PBE predicts that Ti1 Y1 Zr2 in #156 (biaxial ε∥ = -1.5%, (0001) plane) has a V/N of 23 A^3/atom.
PBEsol gives Ca2 Cl1 N1 in #166 (uniaxial strain ε = -3% along [0001]) a V/N of 18 A^3/atom.
PBE+U predicts that Gd1 Na5 O4 in #59 has a maximum site-projected spin moment of 6.860 μ_B.
r2SCAN predicts that a sheet of WMoSe4 has an E_vac − E_CBM of 3.9 eV.
PBE+D3(BJ) gives Ba1 Te6 Zr1 in #38 (biaxial ε∥ = -0.75%, (001) plane) an energy difference ΔE with respect to the unstrained lattice of 1.176 meV atom⁻¹ and an average of the two in-plane principal stresses (tension taken as positive) of -1.014 GPa.
r2SCAN predicts that Al1 In3 N6 Y2 in #8 has a CBM effective mass of 0.12 m₀.
vdW-DF-cx gives Ge1 N4 Si1 Zn2 in #4 (biaxial ε∥ = -1.5%, (001) plane) a calculated direct band gap of 3.021 eV.
r2SCAN predicts that La3 Ni1 O6 in #36 has a net magnetic moment μ of 0.3 Bohr magnetons per atom.
PBEsol predicts that ordered Si0.5Ge0.5 in #8 (remark: doubtful) has a CBM effective mass of 0.26 m₀.
WC gives C54 TiSi2 in #70 a V/N of 14 A^3/atom. Measurements on it find a volume of 14.14 Å³/atom (diffraction).
r2SCAN gives Ge3Si5C4 in Pm (-1.6% biaxial strain in the (100) plane) a lattice parameter along the a axis of 4.936 Å, a cell length b of 2.953 Å, a c lattice constant of 11.00 Å, a density of 4.213 g/cm^3, a mean distance to the closest neighbouring atom of 1.920 Å and a shortest Si–neighbor distance in the first coordination shell of 1.829 Å.
PBE predicts that Ag2 Cs3 K1 Sb2 in #6 ((001)-plane biaxial strain: +3%, cell clamped out of plane) has an energy difference ΔE with respect to the unstrained lattice of 5.695 meV atom⁻¹ and an average of the two in-plane principal stresses (tension taken as positive) of 0.694 GPa.
HSE06@PBE gives Cs2TaNbO6 in P4/mmm a calculated Eg of 3.1 eV.
PBEsol predicts that C4 Hf1 Si3 in #160 (remark: without LO-TO splitting) has a highest optical phonon frequency at Γ of 873 1/cm.
PBEsol predicts that Mg1 Zr3 in #223 has an E_f of 0.1 eV/atom.
AM05 predicts that CdAgCu in Imma has a DOS within ~0.2 eV of EF of 0.338 states/eV per atom.